First-principles data

3C-SiC (F-43m), +3% biaxial strain in the (110) plane by MEAM (force field) → volume per atom 10.8 Å³ per atom; vs experiment: unstrained SiC (F-43m): volume = 10.35 Å³/atom (diffraction)
Tl2Bi2TeSe3 (Cm) by DFT (PBEsol) (remark: doubtful: the gap is so narrow that the bands may be crossed or inverted) → theoretical E_gap 0.08 eV
AlBN₂ (P3m1), biaxial ε_∥ = -1.2%, (10-10) plane by HSE06 hybrid DFT → theoretical lowest direct bandgap 6.614 eV
Pt (platinum) by revPBE → DOS within ~0.2 eV of E_F 1.932 states/eV per atom, avg. Fermi velocity v_F 3.984 10⁵ m/s
B2 PdCu (Pm-3m) by DFT (PBEsol) → avg. Fermi velocity v_F 3.714 10⁵ m/s, polarization-averaged intraband plasma energy 5.966 eV, direction-averaged ρλ 8.585 10⁻¹⁶ Ω m²
YS (yttrium monosulfide) (Fm-3m), cell parameters taken from YSe by r2SCAN meta-GGA → DOS within ~0.2 eV of E_F 0.522 states/eV per atom, avg. Fermi velocity v_F 7.817 10⁵ m/s, G_VRH 32.88 GPa, VRH-averaged elastic modulus E 82.38 GPa, second-order elastic constant C11 130.1 GPa, second-order elastic constant C12 18.32 GPa; vs experiment: unstrained YS (Fm-3m): Young's modulus = 125.5 GPa (single crystal, isotropic average of ultrasonic single-crystal elastic constants), C11 = 250 GPa, C12 = 20 GPa; unstrained YS (NaCl type, Fm-3m): shear modulus = 48.88 GPa (polycrystal)
IrNi (P-3m1) by r2SCAN meta-GGA → DOS within ~0.2 eV of E_F 1.076 states/eV per atom, avg. Fermi velocity v_F 3.281 10⁵ m/s, spin polarization P close to the Fermi level -15.97 %, maximum atom-resolved spin moment 0.762 μ_B
B1 hafnium monocarbide by TPSS → DOS within ~0.4 eV of E_F 0.146 states/eV per atom
zinc-blende AlP (F-43m), +2.4% uniaxial strain along [001] by DFT-LDA → volume per atom 20.2 Å³ per atom
AlB2P3 (I-4m2) by DFT (PBE) → second-order elastic constant C33 262.7 GPa, second-order elastic constant C44 104.3 GPa, ν_H 0.195, Vickers hardness H_V from an empirical formula 14.38 GPa, polycrystalline longitudinal sound velocity 9.646 km/s, v_t (polycrystal) 5.936 km/s
NiCu₂Al (F-43m) by DFT (PBEsol) → lattice parameter a 5.695 Å, mass density 7.650 g/cm³, mean NN distance 2.466 Å
MoCo₂Al (P4/mmm) by DFT (PBEsol) → mass density 8.436 g/cm³, mean NN distance 2.473 Å, lattice parameter a 2.689 Å, length of lattice vector c 6.554 Å, mean bond length between the Mo site and its 12 nearest neighbours 2.622 Å
CoMoSi₄ (P4/mmm) by DFT (PBEsol) → room-temperature resistivity 35.9 μΩ-cm
YScGaN3 (P3m1), -2.25% biaxial strain in the (0001) plane, other dimensions held by DFT (PBEsol) → mean NN distance 2.201 Å, d_min(Ga–first shell) 2.146 Å, maximum first-shell bond length around gallium 2.172 Å
ordered Ge₀.₂₅Si₀.₇₅ (Fmm2), +1% strain applied along the [100] axis by DFT (PBEsol) → bulk modulus 77 GPa
zinc-blende BP (F-43m) by PET-OMAD-S (machine-learned potential) → polycrystalline longitudinal sound velocity 10.60 km/s, v_t (polycrystal) 6.673 km/s, θ_D^el 967.8 K; vs experiment: Debye temperature = 985 K
Al (aluminum) by r2SCAN meta-GGA → volume per atom 15.9 Å³ per atom; vs experiment: volume = 16.60 Å³/atom (diffraction)
ZnSe (zinc(II) selenide) by PET-OMat-S (machine-learned potential) → E_f -0.71 eV atom⁻¹; vs experiment: formation enthalpy = -38 kcal/mol (298 K)
hcp Y (P63/mmc) by MEAM (force field) (remark: without LO-TO splitting) → highest Γ-point phonon frequency 139 cm⁻¹
delafossite copper indium oxide (R-3m) by DFT (PBE) → theoretical E_gap 0.24 eV
pyrite copper disulfide by revTPSS (remark: doubtful: it includes the strain energy of another functional's geometry) → E_f -0.07 eV atom⁻¹
Hg2ZnSe3 (P3m1) by r2SCAN meta-GGA → mass density 7.144 g/cm³, mean NN distance 2.563 Å, lattice parameter a 4.239 Å, length of lattice vector c 10.51 Å, mean bond length between the Se site and its 4 nearest neighbours 2.610 Å
MgHg₂Te₃ (P3m1) by DFT-LDA (remark: without LO-TO splitting) → highest Γ-point phonon frequency 255 cm⁻¹
TiNbMoC₂ (R3m) by r2SCAN meta-GGA → bulk modulus 240 GPa